Computed values

LiNiRhSb in P4/nmm was studied in r²SCAN, where its calculated band gap equals 0.00 eV. In experiments on CdGeAs2 (I-42d), the band gap is 0.57 eV. chalcopyrite cadmium germanium arsenide was studied in QSGW, where its calculated band gap equals 0.65 eV.